{"formula": "monoclinic AgAuB2O4", "sg": "C2, no. 5", "xc": "r2SCAN+D3(BJ)", "lattice parameter a [Å]": 6.078, "lattice parameter b [Å]": 8.618, "c-axis length [Å]": 4.060, "crystallographic density D_x [g/cm³]": 6.479, "average nearest-neighbor distance ⟨d_NN⟩ [Å]": 1.632, "β (conventional cell) [deg]": 109.8}
{"formula": "Cd3SbBr3", "sg": "Pm-3m", "xc": "r2SCAN meta-GGA", "lattice parameter a [Å]": 5.843, "crystallographic density D_x [g/cm³]": 5.815, "average nearest-neighbor distance ⟨d_NN⟩ [Å]": 2.922}
{"formula": "monoclinic V2ReS6", "sg": "Cm, no. 8", "case": "uniaxial strain ∥ [010]: -1.5%", "xc": "r2SCAN+D3(BJ)", "lattice parameter a [Å]": 5.447, "lattice parameter b [Å]": 9.261, "c-axis length [Å]": 6.221, "crystallographic density D_x [g/cm³]": 5.309, "average nearest-neighbor distance ⟨d_NN⟩ [Å]": 2.328, "minimum distance from V to its nearest neighbors [Å]": 2.323}
{"formula": "Sn5S2Se2Te", "sg": "R3m", "xc": "HSE06 hybrid DFT", "lattice parameter a [Å]": 4.223, "c-axis length [Å]": 53.16, "crystallographic density D_x [g/cm³]": 5.723, "average nearest-neighbor distance ⟨d_NN⟩ [Å]": 2.870, "minimum distance from S to its nearest neighbors [Å]": 2.795, "d_max from S to its first coordination shell [Å]": 3.117}
{"formula": "monoclinic Mg2PbZnTe4", "sg": "Pm, no. 6", "case": "uniaxial strain ∥ [100]: +1.5%", "xc": "r2SCAN meta-GGA", "lattice parameter a [Å]": 7.728, "lattice parameter b [Å]": 4.512, "c-axis length [Å]": 8.717, "crystallographic density D_x [g/cm³]": 5.019, "average nearest-neighbor distance ⟨d_NN⟩ [Å]": 2.759, "minimum distance from Mg to its nearest neighbors [Å]": 2.787}
{"formula": "orthorhombic GeH2ClI", "sg": "Pna21, no. 33", "case": "at p = 2 GPa", "xc": "HSE06+D3", "lattice parameter a [Å]": 8.501, "lattice parameter b [Å]": 4.184, "c-axis length [Å]": 23.59, "crystallographic density D_x [g/cm³]": 3.752, "average nearest-neighbor distance ⟨d_NN⟩ [Å]": 1.841, "minimum distance from I to its nearest neighbors [Å]": 2.518}
{"formula": "orthorhombic V5Si", "sg": "Cmmm, no. 65", "case": "+2% equibiaxial strain in (001)", "xc": "r2SCAN meta-GGA", "lattice parameter a [Å]": 4.160, "lattice parameter b [Å]": 12.53, "c-axis length [Å]": 3.060, "crystallographic density D_x [g/cm³]": 5.886, "average nearest-neighbor distance ⟨d_NN⟩ [Å]": 2.554, "minimum distance from Si to its nearest neighbors [Å]": 2.582}
{"formula": "75R-SiC", "sg": "R3m", "xc": "r2SCAN meta-GGA", "lattice parameter a [Å]": 3.078, "c-axis length [Å]": 188.9, "crystallographic density D_x [g/cm³]": 3.222, "average nearest-neighbor distance ⟨d_NN⟩ [Å]": 1.885, "closest interatomic contact involving silicon [Å]": 1.884, "experiment": "a = 3.073, c = 188.5 Å (75R), density 3.21 g/cm³ (75R)"}
{"formula": "A15 Ta3Au", "xc": "DFT (PBEsol)", "lattice parameter a [Å]": 5.176, "crystallographic density D_x [g/cm³]": 17.71, "average nearest-neighbor distance ⟨d_NN⟩ [Å]": 2.665, "experiment": "a = 5.222 Å (Cr3Si type)"}
{"formula": "triclinic C12H10Cl2HgN2O4", "sg": "P-1, no. 2", "xc": "HSE06+D3", "lattice parameter a [Å]": 3.857, "lattice parameter b [Å]": 6.373, "c-axis length [Å]": 14.77, "crystallographic density D_x [g/cm³]": 2.434, "average nearest-neighbor distance ⟨d_NN⟩ [Å]": 1.259, "minimum distance from Hg to its nearest neighbors [Å]": 2.428, "experiment": "a = 3.83, b = 6.563, c = 14.583 Å (single crystal, 298 K, single-crystal X-ray diffraction, on the paper's own axes)"}
{"formula": "hexagonal LuAu2", "sg": "P6/mmm, no. 191", "case": "uniaxial strain ∥ [0001]: +1.2%", "xc": "r2SCAN meta-GGA", "lattice parameter a [Å]": 4.650, "c-axis length [Å]": 3.315, "crystallographic density D_x [g/cm³]": 15.22, "average nearest-neighbor distance ⟨d_NN⟩ [Å]": 2.842, "minimum distance from Au to its nearest neighbors [Å]": 2.685, "d_max from Au to its first coordination shell [Å]": 2.685}
{"formula": "Hf2Ir2Co2InGa", "sg": "P-4m2", "case": "P-4m2 order with 100% unlike pairs", "xc": "DFT (PBEsol)", "lattice parameter a [Å]": 4.401, "c-axis length [Å]": 6.259, "crystallographic density D_x [g/cm³]": 14.30, "average nearest-neighbor distance ⟨d_NN⟩ [Å]": 2.682}
{"formula": "orthorhombic Ba2AgAuIn", "sg": "Imm2, no. 44", "xc": "r2SCAN meta-GGA", "lattice parameter a [Å]": 4.836, "lattice parameter b [Å]": 9.923, "c-axis length [Å]": 6.483, "crystallographic density D_x [g/cm³]": 7.412, "average nearest-neighbor distance ⟨d_NN⟩ [Å]": 3.144, "d_max from Ag to its first coordination shell [Å]": 2.989}
{"formula": "Au3Cu4Si", "sg": "P4/mmm", "case": "at 6 GPa", "xc": "r2SCAN meta-GGA", "lattice parameter a [Å]": 2.768, "c-axis length [Å]": 14.18, "crystallographic density D_x [g/cm³]": 13.34, "average nearest-neighbor distance ⟨d_NN⟩ [Å]": 2.601, "minimum distance from Cu to its nearest neighbors [Å]": 2.478, "d_max from Cu to its first coordination shell [Å]": 3.041}
{"formula": "tetragonal LaCuGa3", "sg": "I4mm, no. 107", "xc": "r2SCAN meta-GGA", "lattice parameter a [Å]": 4.284, "c-axis length [Å]": 10.39, "crystallographic density D_x [g/cm³]": 7.170, "average nearest-neighbor distance ⟨d_NN⟩ [Å]": 2.585, "minimum distance from Ga to its nearest neighbors [Å]": 2.413, "d_max from Ga to its first coordination shell [Å]": 2.666, "experiment": "a = 4.284, c = 10.448 Å (293 K, diffraction)"}
{"formula": "GaAlSe3", "sg": "Cmc21", "case": "+2.4% biaxial strain in the (010) plane", "xc": "r2SCAN+D3(BJ)", "lattice parameter a [Å]": 3.870, "lattice parameter b [Å]": 19.22, "c-axis length [Å]": 6.326, "crystallographic density D_x [g/cm³]": 4.710, "average nearest-neighbor distance ⟨d_NN⟩ [Å]": 2.438, "minimum distance from Al to its nearest neighbors [Å]": 2.538}
{"formula": "tetragonal Ca3W2N6", "sg": "I4/mmm, no. 139", "xc": "r2SCAN meta-GGA", "lattice parameter a [Å]": 3.893, "c-axis length [Å]": 19.73, "crystallographic density D_x [g/cm³]": 6.351, "average nearest-neighbor distance ⟨d_NN⟩ [Å]": 2.051}
{"formula": "orthorhombic YCrO3", "sg": "Pnma, no. 62", "case": "uniaxial strain ∥ [100]: +1.6%", "xc": "r2SCAN meta-GGA", "remark": "not the ground state", "lattice parameter a [Å]": 5.637, "lattice parameter b [Å]": 7.525, "c-axis length [Å]": 5.210, "crystallographic density D_x [g/cm³]": 5.678, "average nearest-neighbor distance ⟨d_NN⟩ [Å]": 2.038, "minimum distance from Y to its nearest neighbors [Å]": 2.230, "experiment": "YCrO3 (Pnma): a = 5.521, b = 7.532, c = 5.24 Å (powder XRD structure refinement, on the paper's own axes); unstrained YCrO3 (Pnma): density 5780 kg/m³, or 5.78 g/cm³"}
{"formula": "CO2-III", "sg": "Cmce, no. 64", "xc": "HSE06+D3", "remark": "doubtful: two programs disagree under rVV10", "lattice parameter a [Å]": 5.583, "lattice parameter b [Å]": 4.968}
{"formula": "α-KrF2", "sg": "I4/mmm", "case": "at 0.5 GPa", "xc": "HSE06+D3", "lattice parameter a [Å]": 4.182, "c-axis length [Å]": 6.536, "crystallographic density D_x [g/cm³]": 3.538, "average nearest-neighbor distance ⟨d_NN⟩ [Å]": 1.877, "minimum distance from Kr to its nearest neighbors [Å]": 1.877, "d_max from Kr to its first coordination shell [Å]": 1.877, "experiment": "KrF2 (I4/mmm) at ambient pressure: a = 4.179, c = 6.489 Å (single crystal, 148 K, single-crystal X-ray diffraction); KrF2 (solid) at ambient pressure: density 3.22 g/cm³"}
{"formula": "cubic YRu", "sg": "Pm-3m, no. 221", "case": "uniaxial strain ∥ [111]: -2.25%", "xc": "r2SCAN meta-GGA", "lattice parameter a [Å]": 3.386, "crystallographic density D_x [g/cm³]": 8.128, "average nearest-neighbor distance ⟨d_NN⟩ [Å]": 2.872, "minimum distance from Y to its nearest neighbors [Å]": 2.872, "d_max from Y to its first coordination shell [Å]": 2.953, "average transverse strain [%]": 0.849}
{"formula": "tetragonal WIn2OF5", "sg": "I4mm, no. 107", "xc": "r2SCAN meta-GGA", "lattice parameter a [Å]": 5.964, "c-axis length [Å]": 9.357, "crystallographic density D_x [g/cm³]": 5.233, "average nearest-neighbor distance ⟨d_NN⟩ [Å]": 2.110, "minimum distance from O to its nearest neighbors [Å]": 1.739, "d_max from O to its first coordination shell [Å]": 1.739}
{"formula": "monoclinic NbMn2S6", "sg": "C2/m, no. 12", "xc": "rVV10", "lattice parameter a [Å]": 12.98, "lattice parameter b [Å]": 3.380, "c-axis length [Å]": 8.039, "crystallographic density D_x [g/cm³]": 3.906, "average nearest-neighbor distance ⟨d_NN⟩ [Å]": 2.369, "β (conventional cell) [deg]": 107.7}
{"formula": "InGa6As6Sb", "sg": "R3m", "case": "at 4 GPa", "xc": "r2SCAN meta-GGA", "lattice parameter a [Å]": 4.025, "c-axis length [Å]": 69.25, "crystallographic density D_x [g/cm³]": 5.663, "average nearest-neighbor distance ⟨d_NN⟩ [Å]": 2.434, "minimum distance from As to its nearest neighbors [Å]": 2.402, "d_max from As to its first coordination shell [Å]": 2.592}